First-principles data

With PET-OMat-S (machine-learned potential), we obtain for In2ScAl2N5 (No. 160) (remark: without LO-TO splitting) a highest Γ-point phonon frequency of 770 cm^-1.
With LDA, we obtain for NaInCl4 (No. 156) a calculated minimum direct energy gap of 0.446 eV.
Calculations on LuAlTa2Se8 (No. 8) with PBEsol yield a calculated bandgap energy of 0.43 eV.
With GW (G0W0 from PBEsol), we obtain for GaAl5N6 (No. 157) a calculated minimum direct energy gap of 5.142 eV.
Calculations on TiSiC2 (P3m1) (-1% uniaxial strain along [0001]) with PBE (remark: without LO-TO splitting) yield a highest Γ-point phonon frequency of 799 cm^-1.
Calculations on Th3B2C3 (P2/m) (-2% uniaxial strain along [001]) with r2SCAN yield a DOS within ~0.2 eV of E_F of 0.319 states/eV per atom, a total energy per atom referenced to zero strain of 7.067 meV atom⁻¹ and a stress along the uniaxial loading direction (positive for tension) of -7.098 GPa.
With PBEsol, we obtain for GaSbSTe2 (No. 6) a mean distance d_avg of the 6 nearest atoms from the Ga site of 3.010 Å.
Experimentally, HfO2 (Fm-3m) has a density of 10.43 g/cm³ (cubic) and a = 5.115 Å (diffraction). Calculations on fluorite HfO2 with r2SCAN yield a ρ_calc of 10.96 g/cc, an average distance from each atom to its closest neighbor of 2.180 Å, an a of 5.034 Å and a min. NN distance for Hf of 2.180 Å.
Calculations on CaPdOS (No. 47) with PBE yield a ρ_calc of 4.542 g/cc, an average distance from each atom to its closest neighbor of 2.303 Å, an a of 3.700 Å, a length of lattice vector b of 4.109 Å, a c of 4.679 Å and a mean distance d_avg of the 4 nearest atoms from the Pd site of 2.197 Å.
Calculations on PtCoNiPdSi8 (No. 160) with PET-OMat-S (machine-learned potential) yield a compression modulus of 145 GPa.
Calculations on Fe3Bi4O6F6 (I-43m) with PBE+U yield an a of 8.501 Å.
When KNO3 (R3m) is measured, the volume is 15.92 Å³/atom (diffraction). With LDA, we obtain for KNO3 (No. 59) (P21/c starting geometry) a volume of 12.2 A^3/atom.